Simulation summary

With r²SCAN+rVV10, we obtain for PdSiS3 [C2/m] (-2.25% axial strain in the [010] direction) a theoretical smallest direct gap of 1.605 eV.
With M06, we obtain for SrAl2C2 [P-3m1] ((0001) biaxial strain, ε = -1%) a theoretical smallest direct gap of 2.950 eV.
Calculations on K2SbBr5 [C2] with HSE06 yield a theoretical smallest direct gap of 2.542 eV.
Calculations on CsRbSbF5 [Amm2] ((100) biaxial strain, ε = -0.8%) with DSH yield a theoretical smallest direct gap of 8.620 eV.
Calculations on Li3HF2 [P-3m1] with LAK yield a theoretical smallest direct gap of 6.619 eV.
Calculations on Pb4S2SeTe [I-4m2] (under 1.5 GPa) with HSE06 yield a theoretical smallest direct gap of 0.455 eV.
Calculations on Cu3TaSe2Te2 [Cmm2] with PBEsol yield a theoretical smallest direct gap of 1.608 eV.
With M06-SX, we obtain for ilmenite LiNbO3 ((11-20) biaxial strain, ε = -2%) a theoretical smallest direct gap of 6.127 eV. In the lab, unstrained LiNbO3 (R3c) shows a smallest direct gap of 4.12 eV (optical absorption).